DFT results

| Crystal | Space group | Case | Theory | Remark | Result | experimental value |
|---|---|---|---|---|---|---|
| tetragonal ordered In0.2Al0.8P0.4As0.6 | I-4m2 | - | r2SCAN+SOC | - | V/N 23 A^3/atom | - |
| rhombohedral Li2TaBiO6 | R3 | under +1.5% shear between [0001] and [11-20] | SevenNet-0 (machine-learned potential) | - | strain energy E_s 0.568 meV atom⁻¹; shear component of the stress tensor 1.057 GPa | - |
| orthorhombic ZrWTi2Si4 | Pmmm | - | r2SCAN+rVV10 | doubtful: it includes the strain energy of another functional's geometry | E_f -0.3 eV/atom | - |
| tetragonal MnCdAl2 | I4/mmm | - | PBEsol+SOC | not the ground state | magnetic moment per atom 0.3 Bohr magnetons per atom | - |
| hexagonal Y3Rh2CuIn3 | P-62m | - | PET-OMAD-S (machine-learned potential) | - | arithmetic mean of the Voigt and Reuss shear moduli 36.79 GPa; Young's modulus E in the Hill approximation 97.57 GPa; elastic stiffness constant C11 138.0 GPa; elastic stiffness constant C12 67.42 GPa; elastic stiffness constant C13 78.93 GPa; elastic stiffness constant C33 115.4 GPa | - |
| Fe2V2O7 | C2/c | - | HSE12s | - | largest on-site spin moment 3.463 Bohr magnetons | - |
| tetragonal LaAgOSe | P4/nmm | - | DSH | - | calculated lowest direct bandgap 2.607 eV | - |
| BaFeGeO6 | P312 | - | TASK | - | magnetic moment per atom 0.2 Bohr magnetons per atom | - |
| alpha-CF4 | C2/c | - | DFT-LDA | - | V/N 10 A^3/atom | volume = 13.28 Å³/atom (diffraction) |
| monoclinic ordered Sr0.5Ca0.5As2 | C2/m | - | r²SCAN | - | mass per unit volume 4.765 g cm⁻³; average distance from each atom to its closest neighbor 2.819 Å; lattice parameter along the a axis 8.870 Å; length of lattice vector b 3.793 Å; c-axis length 9.076 Å; lattice angle β of the conventional cell 102.7 deg | - |
| cubic MgTaCo2 | Fm-3m | - | PET-OMat-S (machine-learned potential) | - | min. optical phonon freq. at Γ (imag. as negative) 182.5 cm-1 | - |
| PbSnO3 | Fd-3m | at 6 GPa | GGA-PBEsol | - | V/N 14 A^3/atom | PbSnO3 (Fd-3m) at ambient pressure: volume = 15.39 Å³/atom (diffraction) |
| PdIn | Pm-3m | +2.4% biaxial strain in the (110) plane | DFT-LDA | - | V/N 17 A^3/atom | - |
| tetragonal IrPt | I41/amd | - | vdW-DF2 | - | density of electronic states g(E) within roughly 0.2 eV on either side of the Fermi level 1.511 states/eV per atom; ⟨v_F⟩ 3.604 10⁵ m/s; arithmetic mean of the Voigt and Reuss shear moduli 87.34 GPa; Young's modulus E in the Hill approximation 230.5 GPa; elastic stiffness constant C11 300.3 GPa; elastic stiffness constant C12 172.3 GPa | - |
| rhombohedral ReAgF6 | R-3 | - | r²SCAN | - | DOS spin polarization near E_F 100 %; largest on-site spin moment 1.802 Bohr magnetons | - |
| trigonal ordered TiS1.5Te0.5 | P3m1 | at a pressure of 2 GPa | r2SCAN+D3(BJ) | - | volume change -4.756 % | - |
| orthorhombic MgMn2SeTe2 | Immm | - | WC | not the ground state | magnetic moment per atom 1.6 Bohr magnetons per atom | - |
| orthorhombic Nd2Co2Al | Immm | at a pressure of 20 GPa | PBEsol+DMFT | - | largest long-lived d-shell local moment in the paramagnetic state 0.129 Bohr magnetons; largest instantaneous d-electron local moment 1.381 Bohr magnetons; effective mass enhancement 1.209 | - |
| tetragonal ordered Ba0.5Sr0.5AgTeF | P4mm | - | mTASK | - | calculated lowest direct bandgap 2.982 eV | - |
| monoclinic lanthanum scandate | P2/c | in the unit cell of LaLuO3 | GGA-PBEsol | - | calculated lowest direct bandgap 3.517 eV | unstrained LaScO3 (Pnma): band gap = 6.0 eV (onset of optical conductivity) |
| rhombohedral Hf5C4N | R-3m | - | GGA-PBEsol | - | E_f -1.2 eV/atom | - |
| tetragonal ordered Nb0.8Ta0.2C | I4/m | in the unit cell of Hf4TaC5 | GGA-PBEsol | - | density of electronic states g(E) within roughly 0.2 eV on either side of the Fermi level 0.390 states/eV per atom | - |
| orthorhombic Pb2HfS4 | Pbam | - | DFT-LDA | - | calculated lowest direct bandgap 1.250 eV | - |
| triclinic C4H5NO4S | P-1 | (001)-plane biaxial strain: +4.5%, cell clamped out of plane | r2SCAN+D3(BJ) | - | strain energy E_s 2.920 meV atom⁻¹; mean in-plane stress (negative in compression) 0.858 GPa | - |